W2GeSi3 in Cmmm, Nb substituting for W (next to 10 Si), 1 in 8 / DFT-PBE (remark: doubtful: it includes the strain energy of another functional's geometry) / substitutional energy: -0.56 eV
tiemannite (HgSe), (110)-oriented surface, 4.4 Å slab / DFT-PBE / nearest-neighbor distance averaged over all atoms: 2.616 Å / extent of the slab's atomic coordinates along the surface normal: 2.627 Å / shortest nearest-neighbor distance: 2.616 Å
TiPdAlAs in Pmn21, No. 31, (100)-oriented surface, 3.6 Å slab / DFT-PBE / CBM depth below vacuum: 4.22 eV
MnNiGa in P63/mmc, No. 194, Cr incorporated on the Mn sublattice, 1 of 12 replaced / PET-OMat-S (machine-learned potential) / substitutional energy: 0.54 eV
rocksalt AgI / DFT-PBE / calculated width of the largest electronic gap close to E_F: 0.485 eV / calculated E_LUMO − E_HOMO: 0.485 eV; vs measured: AgI (P63mc): band gap 2.8 eV
AlVO4 in I-4m2, No. 119, (100)-oriented surface, 3.7 Å slab / DFT (LDA) (remark: doubtful: it includes the strain energy of another functional's geometry) / specific surface energy: 0.49 J/m^2
WMoO6 in Amm2, No. 38 / HSE06@PBE / calculated energy gap: 1.81 eV
Cu2O in Pn-3m, No. 224, neutral Cu vacancy, simulation box of 24 atoms / DFT-PBEsol (remark: doubtful) / mean outward displacement of first-shell atoms from the defect site: -0.164 Å
Ge3Si7 in Cm, No. 8, neutral interstitial Cu, simulation box of 30 atoms / SCAN / calculated E_LUMO − E_HOMO: 0.000 eV
Zr3Si3N8 in R-3m, No. 166 / DFT (LDA) / average volume per atom: 10.8 Å3/atom
Pt2GeSi in Pmma, (100) surface, 7.3 Å film / vdW-DF-C09 (remark: doubtful: it includes the strain energy of another functional's geometry) / specific surface energy: 1.14 J/m^2
Li3PS2Se2 in P-421m, No. 113, neutral antisite Li on the Se sublattice, simulation box of 32 atoms / PBE+D3 (remark: doubtful) / total magnetic moment per cell: 0.000 Bohr magnetons / maximum site-projected spin moment: 0.000 Bohr magnetons